| Crystal | Symmetry | System | Theory | Onset of the high-absorption region (α ≥ 10/μm) [eV] | R at 589 nm [%] | Refractive index at 589 nm | Absorption index k at 589 nm | Refractive index at 193 nm | Absorption index k at 193 nm | lab value |
|---|---|---|---|---|---|---|---|---|---|---|
| tetragonal AgCuBi2O2S2 | No. 115 | - | revTPSS | 1.732 | 37.16 | 3.829 | 1.025 | 2.102 | 2.293 | - |
| Ag2HfTeO6 | R3 | - | r2SCANh | 3.964 | 12.27 | 2.078 | 0.006 | 2.287 | 0.567 | - |
| monoclinic tantala (Ta2O5) | No. 12 | +1.5% shear deformation between [001] and [010] | PBEsol | 3.751 | 12.98 | 2.126 | 0.000 | 1.922 | 1.259 | unstrained Ta2O5 (phase not stated): refractive index 2.27 (at 488 nm) |
| monoclinic Pb2BiNbO6 | No. 12 | - | M06-SX | 4.055 | 19.24 | 2.563 | 0.000 | 2.373 | 1.792 | - |
| TlCuSe | P63/mmc | - | HSE06 | 2.204 | 34.73 | 3.834 | 0.356 | 1.771 | 2.114 | - |
| 4H-tin(IV) sulfide | - | - | HSE06+D3(BJ) | 3.384 | 21.44 | 2.725 | 0.000 | 2.906 | 1.879 | SnS2 (CdI2 type, P-3m1): refractive index 2.72 (single crystal, at 2100 nm, in the basal plane, 300 K, reflectivity) |
| TlVF8 | Amm2 | - | evGW0@r2SCAN | 6.283 | 6.184 | 1.662 | 0.000 | 2.313 | 0.263 | - |
| tetragonal ordered AlP0.4As0.6 | No. 119 | - | PBEsol | 2.943 | 31.11 | 3.523 | 0.003 | 1.182 | 2.567 | - |
| monoclinic Ag4SiCS6 | No. 6 | - | PBEsol | 1.704 | 31.22 | 3.390 | 0.665 | 1.839 | 1.502 | - |
| SiCl4 | I-43m | at 1 GPa | r2SCAN+D3(BJ) | 6.894 | 6.688 | 1.698 | 0.000 | 2.091 | 0.002 | - |
| rhombohedral HfZr2S3Se3 | No. 146 | - | EV93 | 1.730 | 46.20 | 4.180 | 2.060 | 1.551 | 2.067 | - |
| rhombohedral CaSbO3 | No. 148 | +4.5% shear deformation between [11-20] and [0001] | PBEsol | 2.023 | 30.69 | 3.305 | 0.736 | 2.046 | 1.109 | - |
| rhombohedral Y6WO12 | No. 148 | - | MN15-L | 4.332 | 12.79 | 2.114 | 0.000 | 2.290 | 0.340 | - |
| trigonal AlAsSiS | No. 156 | +1% (0001) biaxial strain | rev-vdW-DF2 | 2.308 | 32.89 | 3.665 | 0.289 | 1.534 | 2.918 | - |
| cubic silver orthophosphate (Ag3PO4) | No. 218 | +2.25% (001) biaxial strain | PBEsol | 3.347 | 15.50 | 2.277 | 0.199 | 1.814 | 0.931 | unstrained Ag3PO4 (P-43n): refractive index 1.975 (powder, at 589 nm, grain immersion in index oils) |
| monoclinic PbN3Br | No. 11 | fixed PbN3Cl cell | HSE06 | 3.932 | 17.26 | 2.421 | 0.000 | 2.169 | 1.773 | - |